Calculated properties

compound & space group & theory & remark & bulk over shear modulus & longitudinal sound speed [km/s] & transverse sound speed [km/s] & mean sound speed [km/s] & Debye temperature [K] & minimum lattice thermal conductivity [W/(m K)] & experiment \\
\hline
Mg1 Pd14 Sn1 & #123 & r2SCAN & metallic, and in good metals electrons carry most of the heat & 3.67 & 4.58 & 2.05 & 2.31 & 277 & 0.79 & - \\
TiNiSi-type LaPtSn & - & r2SCAN & metallic, and in good metals electrons carry most of the heat & 2.67 & 3.78 & 1.89 & 2.12 & 218 & 0.50 & - \\
Ge1 La2 Zn1 & #11 & r2SCAN & - & 1.85 & 3.86 & 2.16 & 2.40 & 238 & 0.50 & - \\
Al6 Y1 & #125 & r2SCAN & metallic, and in good metals electrons carry most of the heat & 2.25 & 6.25 & 3.30 & 3.69 & 410 & 0.99 & - \\
pyrite-type CdS₂ & - & r2SCAN & - & 2.54 & 4.72 & 2.40 & 2.69 & 289 & 0.69 & - \\
Be3 O4 Sr1 & #190 & r2SCAN & - & 1.74 & 8.45 & 4.82 & 5.36 & 737 & 2.1 & - \\
IrSi3P2 & P1 & r2SCAN & - & 1.48 & 6.93 & 4.13 & 4.57 & 533 & 1.3 & - \\
Cu1 S2 Sm1 & #14 & r2SCAN & - & 1.91 & 4.89 & 2.72 & 3.02 & 335 & 0.80 & - \\
Nb14VW & P4/mmm & r2SCAN & metallic, and in good metals electrons carry most of the heat & 4.74 & 5.02 & 2.04 & 2.30 & 263 & 0.75 & - \\
Ag2TeO5 & Cc & r2SCAN & - & 2.63 & 4.58 & 2.30 & 2.58 & 322 & 0.90 & - \\
Cr1 Fe3 P4 & #6 & r2SCAN & metallic, and in good metals electrons carry most of the heat & 1.22 & 7.42 & 4.64 & 5.12 & 671 & 1.8 & - \\
Ir2 Mg9 Sr1 & #141 & r2SCAN & metallic, and in good metals electrons carry most of the heat & 1.82 & 4.53 & 2.55 & 2.84 & 304 & 0.69 & - \\
Au2 Ga2 La1 Y1 & #164 & r2SCAN & metallic, and in good metals electrons carry most of the heat & 1.98 & 4.00 & 2.20 & 2.45 & 259 & 0.59 & - \\
Bi1 Sc2 Sn3 & #141 & r2SCAN & metallic, and in good metals electrons carry most of the heat & 2.12 & 3.83 & 2.06 & 2.30 & 235 & 0.52 & - \\
Ag4Zn2Sn & I4/mmm & r2SCAN & metallic, and in good metals electrons carry most of the heat & 7.09 & 3.40 & 1.17 & 1.33 & 151 & 0.46 & - \\
B2 Ir3 & #74 & r2SCAN & metallic, and in good metals electrons carry most of the heat & 2.89 & 5.21 & 2.54 & 2.85 & 373 & 1.1 & - \\
Cu2 Ga2 Se1 Te3 & #5 & r2SCAN+rVV10 & - & 2.10 & 4.10 & 2.21 & 2.47 & 250 & 0.55 & - \\
Ag1 F6 Ru1 & #163 & r2SCAN & - & 2.51 & 2.35 & 1.20 & 1.35 & 164 & 0.44 & - \\
FeCoSn2 & P2/m & r2SCAN & metallic, and in good metals electrons carry most of the heat & 1.84 & 4.72 & 2.65 & 2.94 & 336 & 0.82 & - \\
Ge2 Li1 Sr1 & #62 & r2SCAN & metallic, and in good metals electrons carry most of the heat & 1.35 & 4.45 & 2.72 & 3.00 & 313 & 0.68 & - \\
Al1 Au2 Hf1 & #225 & r2SCAN & metallic, and in good metals electrons carry most of the heat & 6.89 & 3.67 & 1.28 & 1.46 & 166 & 0.51 & - \\
Ba2 Co4 O11 Pr2 & #10 & r2SCAN+U & metallic, and in good metals electrons carry most of the heat & 1.88 & 6.03 & 3.37 & 3.75 & 479 & 1.3 & - \\
calcite CaCO3 & R-3c & r2SCAN & - & 2.49 & 6.86 & 3.51 & 3.93 & 508 & 1.5 & longitudinal speed of sound = 6.539 km/s (295 K, Voigt-Reuss-Hill average of measured elastic constants), transverse speed of sound = 3390 m/s (calcite, isotropic average, natural mineral), Debye temperature = 498.6 K (calcite, single crystal, 298 K, from elastic constants, Hill average from single-crystal elastic constants, ultrasonic pulse) \\
Ga1 Rh3 Si4 Y2 & #115 & r2SCAN & metallic, and in good metals electrons carry most of the heat & 3.42 & 5.58 & 2.56 & 2.89 & 336 & 0.91 & - \\
Ca1 In2 Pd1 Pt1 & #129 & r2SCAN & metallic, and in good metals electrons carry most of the heat & 4.97 & 3.58 & 1.43 & 1.62 & 172 & 0.46 & - \\
TbCu4Ag & F-43m & r2SCAN & metallic, and in good metals electrons carry most of the heat & 2.87 & 4.27 & 2.08 & 2.34 & 283 & 0.78 & - \\
CdCl2-type NiI₂ & #166 & r2SCAN+U+rVV10 & - & 1.60 & 2.76 & 1.61 & 1.79 & 171 & 0.35 & - \\
Al4 Cu2 Zr1 & #11 & r2SCAN & metallic, and in good metals electrons carry most of the heat & 1.61 & 6.46 & 3.76 & 4.18 & 501 & 1.3 & - \\
Ir1 O4 Ru1 & #65 & r2SCAN & - & 2.64 & 6.75 & 3.39 & 3.80 & 516 & 1.6 & - \\
As1 Ba1 Cu1 & #187 & r2SCAN+rVV10 & - & 1.53 & 4.25 & 2.51 & 2.79 & 285 & 0.61 & - \\
Co3 Ru1 S8 & #148 & r2SCAN & metallic, and in good metals electrons carry most of the heat & 1.58 & 6.75 & 3.95 & 4.38 & 537 & 1.4 & - \\
Sn2SeS3 & R-3m & r2SCAN+rVV10 & - & 1.60 & 3.62 & 2.11 & 2.34 & 241 & 0.52 & - \\